Bi<sub>2</sub>Ca<sub>4</sub>SrO<sub>2</sub> [Pmm2] was studied in MACE-MPA-0 (machine-learned potential), where its transverse wave speed c<sub>T</sub> in a polycrystalline solid equals 2.357 km/s and its Debye temperature from elastic constants equals 262.7 K. Ga<sub>3</sub>MgCa [I-4m2] was studied in PET-MAD-S 1.6 (machine-learned potential), where its elastic stiffness c44 equals 36.43 GPa, its isotropic Poisson ratio (VRH) equals 0.228, its polycrystalline longitudinal sound velocity equals 4.732 km/s, its transverse wave speed c<sub>T</sub> in a polycrystalline solid equals 2.808 km/s and its Debye temperature from elastic constants equals 337.5 K. Ni<sub>2</sub>Ge (dinickel germanide) [P6<sub>3</sub>/mmc] ((0001) plane strained biaxially by -1%) was studied in r²SCAN (remark: without LO-TO splitting), where its highest Γ-point phonon frequency equals 313 1/cm. Within r2SCAN+D3(BJ), ZnCdMgSe<sub>3</sub> [Cm] is found to have a calculated E<sub>g</sub> of 1.98 eV. MgMoO<sub>4</sub> (magnesium molybdate) [P2<sub>1</sub>/c] was studied in r2SCAN+D3(BJ)-ATM (remark: doubtful), where its direction-averaged hole mass m<sub>h</sub> (harmonic mean) equals 3.675 m_0. InCuPd<sub>2</sub> [P4/mmm] was studied in HSE03, where its density of states N(E) averaged over approximately E<sub>F</sub> ± 0.2 eV equals 0.176 states/eV per atom and its avg. Fermi velocity v<sub>F</sub> equals 8.438 10⁵ m/s. Within vdW-DF2, TaZrC [P2<sub>1</sub>/m] is found to have a formation enthalpy of -0.56 eV per atom. GaPd<sub>3</sub>Mg<sub>2</sub> [P-3m1] (cell parameters taken from Mg<sub>2</sub>Pd<sub>3</sub>Sn) was studied in r2SCAN-L, where its density of states N(E) averaged over approximately E<sub>F</sub> ± 0.2 eV equals 0.415 states/eV per atom. Within MACE-MPA-0 (machine-learned potential), ScYGe<sub>2</sub>O<sub>7</sub> [C2] is found to have a Voigt–Reuss–Hill shear modulus of 44.79 GPa, an E<sub>VRH</sub> of 120.3 GPa, an isotropic Poisson ratio (VRH) of 0.343, a polycrystalline longitudinal sound velocity of 6.552 km/s, a transverse wave speed c<sub>T</sub> in a polycrystalline solid of 3.203 km/s and a Debye temperature from elastic constants of 449.6 K. Within r²SCAN, In<sub>3</sub>AuP<sub>2</sub>Se<sub>2</sub> [P-4m2] (cell parameters taken from AgIn<sub>3</sub>P<sub>2</sub>Se<sub>2</sub>) is found to have an avg. NN distance r<sub>NN</sub> of 2.584 Å and a mean distance d<sub>avg</sub> of the 4 nearest atoms from the Au site of 2.615 Å. Within r²SCAN, Ac<sub>2</sub>SeSBr<sub>2</sub> [P-4m2] ((001) plane strained biaxially by +1%) is found to have an average volume per atom of 33.8 Å^3/atom. Within MACE-MPA-0 (machine-learned potential), MgP<sub>4</sub>O<sub>8</sub> [P-1] is found to have a bulk modulus of 26 GPa. Within r²SCAN, SnMgK<sub>2</sub>Te<sub>4</sub> [I-42m] is found to have a direction-averaged hole mass m<sub>h</sub> (harmonic mean) of 0.654 m_0. Mo<sub>4</sub>Ti<sub>2</sub>Nb<sub>3</sub> [P-3m1] (cell parameters taken from Nb<sub>3</sub>W<sub>2</sub>Mo<sub>4</sub>) was studied in GGA-PBEsol, where its electrical resistivity at 300 K equals 30.4 uOhm cm. Within r²SCAN, SrP [Immm] is found to have an average volume per atom of 30.2 Å^3/atom. When SrP (P-62m) is measured, the volume is 28.14 Å³/atom (diffraction). Within HSE06, Pt<sub>2</sub>ScLa [Amm2] is found to have an average volume per atom of 22.0 Å^3/atom. Within GGA-PBEsol, AgInTe<sub>2</sub> (silver indium telluride) [I-42d] (-2.4% biaxial strain in (100), no Poisson relaxation) is found to have a minimum optical phonon frequency ω<sub>min</sub> at the Γ point (imaginary modes negative) of 20.13 1/cm. AgPd<sub>2</sub>Ca<sub>2</sub> [Immm] was studied in LDA, where its density of states N(E) averaged over approximately E<sub>F</sub> ± 0.2 eV equals 0.331 states/eV per atom. Ga3Al2PSb4 [R3m] was studied in LDA (remark: doubtful: it includes the strain energy of another functional's geometry), where its formation enthalpy equals -0.13 eV per atom. Ir<sub>2</sub>PtSi<sub>4</sub> [R-3m] (pressurized to 3 GPa) was studied in GGA-PBEsol (remark: without LO-TO splitting), where its highest Γ-point phonon frequency equals 395 1/cm. Al<sub>2</sub>ZnAgLa [Imm2] was studied in AM05, where its formation enthalpy equals -0.35 eV per atom. NiTi [P21/m] was studied in GGA-PBEsol (remark: without LO-TO splitting), where its highest Γ-point phonon frequency equals 253 1/cm. Within HSE06, AuKSe<sub>2</sub> [P4/mbm] ((100) plane strained biaxially by -1%) (remark: without LO-TO splitting) is found to have a highest Γ-point phonon frequency of 236 1/cm. Measurements on unstrained AuKSe2 (P4/mbm) find a highest zone-centre phonon of 231 cm⁻¹ (far-infrared absorption). Within PBEsol+SOC, Sn<sub>2</sub>Mn<sub>2</sub>Sr [I4/mmm] is found to have a density of states N(E) averaged over approximately E<sub>F</sub> ± 0.2 eV of 0.483 states/eV per atom, a largest local magnetic moment (spin contribution) of 3.388 μ_B and a max. abs. orbital moment on a single atom of 0.029 μ_B.